Calculated properties

compound; symmetry; case; functional; result; expt.
AlO₃Y; Pnma, no. 62; -; HLE16; orientationally averaged effective hole mass (harmonic average) 1.350 m0; -
BGaIn₂P₄; Pm, no. 6; substitutional As on the P site (As_P) (site 4 of 4), 1 out of 16; HISS; "theoretical largest energy gap near the Fermi level 1.254 eV; theoretical occupied-unoccupied gap 1.254 eV"; -
LiMnO₅P; P1̄, no. 2; -; r²SCAN; highest spin moment of any atom 2.436 μB; -
IrSi; P2₁/c, no. 14; (010) surface, film 20.5 angstroms in thickness; HISS; E_vac − EF 4.78 eV; IrSi (Pnma): work function = 5.08 eV (photoemission in UHV)
Zn2SSe; Cm; neutral Se-on-S antisite (site 2 of 4), 32-atom cell; r2SCAN+rVV10; "theoretical largest energy gap near the Fermi level 2.160 eV; theoretical occupied-unoccupied gap 2.160 eV"; -
Sr3Ag11; C2/m; K substituting for Sr (16-fold site), 1 in 6; HSE; density of electronic states g(E) within roughly 0.4 eV on either side of the Fermi level 0.292 states/eV per atom; -
As₄Ga₆InP₃; P1, no. 1; neutral As vacancy defect (Vac_As) (site 1 of 4), 28-atom simulation cell, with respect to the elemental phases; PET-OMat-S (machine-learned potential); formation energy E_f 2.95 eV; -
As₆Cd₆Ra₂Sr; P3̄1m, no. 162; -; HSE; enthalpy of formation -0.71 eV atom⁻¹; -